compound & symmetry & system & expt. & theory & remark & result \\
\hline
Ni3Sn2In2 & C2/m & - & - & r2SCAN & - & formation energy -0.19 eV/atom \\
WTeSe & - & atomically thin sheet, +1.5% biaxial strain in its plane & - & PBEsol & - & computed band gap Eg 1.28 eV \\
ordered ZnS0.75Se0.25 & P3m1 & - & - & SCAN & doubtful: the cell isn't fully relaxed & formation energy -0.90 eV/atom \\
PbVO2S & P4/mmm & at 3 GPa & - & PBE & - & total magnetic moment per atom 0.20 μB per atom \\
ScPbAsBr2 & P-6m2 & - & - & r²SCAN+rVV10 & - & volume per atom 38.2 Å3/atom \\
CdMgV2O7 & C2 & - & - & LDA & - & volume per atom 12.4 Å3/atom \\
CoNi2Pd2 & R3m & - & - & EAM (force field) & - & Voigt–Reuss–Hill shear modulus 53.04 GPa; Young's modulus (Voigt–Reuss–Hill average) 143.0 GPa; elastic modulus C11 246.2 GPa; elastic modulus C12 121.4 GPa; elastic modulus C13 104.2 GPa; elastic modulus C33 261.0 GPa \\
CaCu5-type lanthanum pentanickel & - & +0.5% biaxial strain in the (0001) plane & - & PBEsol & - & total magnetic moment per atom 0.20 μB per atom \\
FeSiO3 (ferrous metasilicate) & C2/c & spins alternating (001) planes & FeSiO3 (ferrosilite (orthorhombic pyroxene), Pbca): density = 4.002 g/cm³ (single crystal, 298 K) & PBEsol & - & calculated density 3.998 g cm⁻³; average nearest-neighbor distance ⟨dNN⟩ 1.709 Å \\
TiSiO4 (titanium orthosilicate) & P-6m2 & +3% uniaxial strain along [1-100] & - & r2SCAN & - & volume per atom 20.5 Å3/atom \\
GeSi2 & Imm2 & at 1 GPa & - & Tersoff (force field) & - & volume per atom 20.6 Å3/atom \\
LiAlS2 (lithium aluminum disulfide) & P3m1 & - & - & GW (G0W0@PBE) & - & computed band gap Eg 3.29 eV \\
Nb4InC3 & P6_3/mmc & +1.6% uniaxial strain along [0001] & - & r2SCAN & - & N(E) within ~0.4 eV of EF 0.270 states/eV per atom; strain-induced change in total energy 3.292 meV/atom; uniaxial stress (tension positive) 4.828 GPa \\
GeSi2O6 & C2 & -0.5% biaxial strain in the (001) plane & - & HSE06 & - & computed band gap Eg 6.82 eV \\
LuSbN2F2 & P-4m2 & - & - & PBE+rVV10L & - & average electron effective mass 0.24 m₀ \\
GaAlP2 & R3m & -3.6% biaxial strain in the (0001) plane & - & PBEsol & - & εzz (z normal to the (0001) plane) 1.952 % \\
Au3Se2 & P-42_1m & - & - & PET-OMat-S (machine-learned potential) & - & formation energy 0.12 eV/atom \\
LaSiGeTaO8 & I-4m2 & - & - & SevenNet-0 (machine-learned potential) & - & formation energy -2.57 eV/atom \\
Ba2TiPbO6 & P4/mmm & - & - & PBEsol & - & bulk modulus B 147 GPa \\
Fe2Co3Ni3 & P-4m2 & - & - & r2SCAN & doubtful: it includes the strain energy of another functional's geometry & formation energy -0.08 eV/atom \\
W2MoSi6 & C2/m & - & - & PBEsol & - & volume per atom 13.4 Å3/atom \\
Fe3Co & R-3m & +1% uniaxial strain along [11-20], other dimensions held & unstrained Fe0.75Co0.25 (alloy, Im-3m): saturation moment per atom = 2.45 μB (magnetization) & PBE & doubtful & total magnetic moment per atom 1.43 μB per atom \\
ZrVMo2 & P2/m & - & - & PBEsol & - & lowest zone-center optical phonon frequency (negative if imaginary) 143.2 cm⁻¹ \\
Ti5Mo2C3N4 & Imm2 & - & - & vdW-DF-cx & doubtful: the average over energy may be far from the value at the Fermi level itself, and can even change the other way & N(E) within ~0.4 eV of EF 0.407 states/eV per atom \\